Calculated properties

| crystal | symmetry | case | theory | remark | mean atomic volume [Å3/atom] | measured |
|---|---|---|---|---|---|---|
| Al₂CS | #156 | - | revTPSS | - | 15.5 | - |
| fluorite CdF₂ | #225 | -1.5% uniaxial strain along [110] | PET-OMat-S (machine-learned potential) | - | 13.8 | unstrained CdF2 (Fm-3m): volume = 13.03 Å³/atom (diffraction) |
| Pd₄GeGa | #187 | - | MACE-MPA-0 (machine-learned potential) | - | 15.2 | - |
| Sb₂SeTe₂ | #160 | +2% uniaxial strain along [11-20] | r2SCAN+D3(BJ) | - | 30.8 | unstrained Sb2SeTe2 (R-3m): volume = 30.32 Å³/atom (302 K, diffraction) |
| TaNbN | P3m1 | +1% uniaxial strain along [0001] | PBE | - | 13.7 | - |
| Ag₃In₃SnSb | #6 | +1.2% biaxial strain in the (010) plane | PBE | - | 25.0 | - |
| Ga₄PAsSb₂ | #8 | -3% biaxial strain in the (001) plane | PBE | - | 24.9 | - |
| TaOSe | #65 | - | PBE | - | 16.8 | - |
| HfZr₃O₈ | #166 | - | PBE | - | 11.1 | - |
| SnGe | #119 | at 4 GPa | LDA | - | 21.4 | - |
| MnTiO₃ | #74 | - | PBEsol | not the ground state | 10.4 | MnTiO3 (R-3): volume = 10.89 Å³/atom (diffraction) |
| FeCoNi2 | R3m | at 1.5 GPa | PBEsol | - | 10.7 | - |